Computed values

Compound, Space group, Case, Theory, V/N [Å³/atom], measured
TiTaGe, #139, -, HSE, 17, -
Zr5Sn, #65, -, HSE, 23, -
Rh2Ni2Mg3In, #69, -, MS-PBEl, 15, -
SrCaTi2N4, #99, -, vdW-DF2, 15, -
In2Al3GaAs4P2, #8, under 4 GPa, DFT-LDA, 22, -
MgYZn2Ga, #119, -, GGA-PBEsol, 19, -
TiNiGa, #189, ε_biax = -1% in the (10-10) plane, MACE-MPA-0 (machine-learned potential), 14, unstrained TiNiGa (P-62m): volume 14.08 Å³/atom (diffraction)
La4Sc, #166, under 1 GPa, r²SCAN, 33, -
monteponite (CdO), -, -, HSE, 13, volume 12.95 Å³/atom (diffraction)
Sc3Tl2InSe6, #12, -, DFT-LDA, 24, -
WSi, #129, -, DFT-LDA, 14, -
WRu2Ir, Ama2, -, HSE, 14, -
Sc3Al2AgSe8, R3m, -, SCAN+rVV10, 24, -
1T-SiTe2, #164, ε_biax = -1.2% in the (0001) plane, r²SCAN+rVV10, 28, -
A15 Mo3Ir, -, +1% [111] uniaxial strain, PET-OMat-S (machine-learned potential), 16, -
Hg3Zn3Se3STe2, #8, -, r²SCAN+D3(BJ), 27, -
RbNaCdTe2, #119, -, PET-OMAD-S (machine-learned potential), 34, -
RuCo2GeSi2, #99, -, MS-PBEl, 12, -
BaLaCu2Ge2, #99, -, BEEF-vdW, 24, -
V4CrFe, P4/mmm, -, r²SCAN, 12, -
Na2InI3, #71, -, r²SCAN+SOC, 37, -
Na2Li2SrP2, #166, -, GGA-PBEsol, 20, -
AgNCO, #11, ε_biax = +1% in the (001) plane, rVV10, 15, unstrained AgNCO (P21/m): volume 14.89 Å³/atom (diffraction)
HfZnIn2, #123, -, optB86b-vdW, 20, -